DFT results

PBEsol gives HfTiN2 (hafnium titanium nitride) (space group C2/m) (+1.5% (100) biaxial strain) a largest Ti–ligand distance in the first coordination shell of 2.274 Å and a relative change in the (100) interplanar spacing of -1.121 %.

PBE predicts that LaBiAl2O6 (lanthanum bismuth aluminum oxide) (space group R32) (+0.75% (0001) biaxial strain) has a lattice parameter along the a axis of 5.453 Å, a c lattice constant of 13.10 Å, a mass density of 7.354 g/cm^3, a mean distance to the closest neighbouring atom of 2.036 Å, a shortest Al–X distance (X in the first shell) of 1.930 Å and a largest Al–ligand distance in the first coordination shell of 1.943 Å.

PBE gives SrMg2SnH8 (space group P-3m1) a mean atomic volume of 17 A^3/atom.

r2SCAN+rVV10 gives LaOF (space group F-43m) a transverse acoustic velocity vT in polycrystalline form of 2.982 km/s and a ΘD (elastic) of 397.7 K.

r²SCAN gives Ga2B3N3P2 (space group Cm) (in the unit cell of Al2B3N3P2) an effective mass of electrons of 0.41 m0.

SCAN gives ZrNbC2 (zirconium niobium carbide) (space group R-3m) a DOS near EF (about ±0.2 eV) of 0.306 states/eV per atom and an avg. Fermi velocity vF of 6.589 10⁵ m/s.

MACE-MPA-0 (machine-learned potential) predicts that HfY2GeO7 (space group Cm) (remark: without LO-TO splitting) has an ω_max(Γ) of 791 1/cm.

PBEsol predicts that Ga2AlN3 (gallium aluminum nitride) (space group P3m1) (at 12 gigapascals) has a lattice parameter along the a axis of 3.102 Å, a c lattice constant of 15.08 Å, a mass density of 5.511 g/cm^3, a mean distance to the closest neighbouring atom of 1.885 Å, a shortest Ga–X distance (X in the first shell) of 1.899 Å and a largest Ga–ligand distance in the first coordination shell of 1.924 Å.

PBEsol gives a 2D form of Bi2S3 (bismuth sulfide) an E_vac − E_CBM of 5.4 eV.

EAM (force field) predicts that intermetallic Fe9CoPtPd (space group Pm) has a mean atomic volume of 12 A^3/atom.

LDA predicts that In2SeS (space group R3m) (remark: doubtful: the gap is so narrow that the bands may be inverted) has an effective mass of electrons of 0.07 m0.

PET-MAD-S 1.6 (machine-learned potential) predicts that NaAuSe (space group P63/mmc) (remark: doubtful: the cell is unstable against strain in DFT) has a compression modulus of 41 GPa.

PBEsol predicts that intermetallic TaNbCo4 (space group P-6m2) (+1.2% (0001) biaxial strain) (remark: doubtful) has a shortest Ta–X distance (X in the first shell) of 2.726 Å.

LDA gives intermetallic CoCu (space group Cmmm) a magnetization M of 0.8 μB per atom.

PBE gives InGa2AlS6 (indium gallium aluminum sulfide) (space group R3) a mass density of 4.055 g/cm^3, a mean distance to the closest neighbouring atom of 2.429 Å, a lattice parameter along the a axis of 6.295 Å, a c lattice constant of 16.95 Å and an avg. NN distance at the S site (4 neighbors) of 2.521 Å.

PBE+D3(BJ) predicts that Al2PBr (space group R3m) (in the unit cell of Ga2PBr) has a mean distance to the closest neighbouring atom of 2.491 Å and a first-shell ⟨d⟩ at the Al site of 2.529 Å.

PBE predicts that Si7Ge4Sn3 (space group Cm) (+3.6% (010) biaxial strain) has a computed energy gap of 0.0 eV.

PBEsol predicts that PdMnSb (palladium manganese antimonide) (space group I-4m2) (remark: not the ground state) has a formation energy from the elements of -0.2 eV/atom.

PBEsol gives half-Heusler SnAuMg (space group F-43m) (uniaxial strain ∥ [110]: -1.2%) a mass density of 8.577 g/cm^3, a mean distance to the closest neighbouring atom of 2.769 Å, a shortest Sn–X distance (X in the first shell) of 2.771 Å, a largest Sn–ligand distance in the first coordination shell of 2.780 Å and a mean transverse normal strain of 0.374 %.

Experiment gives unstrained BaMnSb2 (I4/mmm) a volume of 31.22 Å³/atom (diffraction). PET-OMat-S (machine-learned potential) gives BaMnSb2 (barium manganese antimonide) (space group I4/mmm) (+1% (001) biaxial strain) a mean atomic volume of 31 A^3/atom.

PET-OMat-S (machine-learned potential) gives SnZn2Li6Pd6Ge (space group Fmm2) a formation energy from the elements of -0.5 eV/atom.

HSE06@PBE gives Ga2In2S3Se (space group P3m1) (+1% (0001) biaxial strain) a computed energy gap of 1.4 eV.

PET-OMat-S (machine-learned potential) predicts that intermetallic Fe3Co5 (space group Pmm2) (+1.6% (010) biaxial strain) has an energy difference ΔE with respect to the unstrained lattice of 3.243 meV/atom and a mean in-plane normal stress in the tension-positive convention of -2.783 GPa.

In the lab, unstrained BN (phase not stated) shows a band gap of 6.4 eV (300 K, indirect). HSE06+D3(BJ) gives w-BN (space group P63mc) (+1.5% (10-10) biaxial strain) a computed energy gap of 6.5 eV.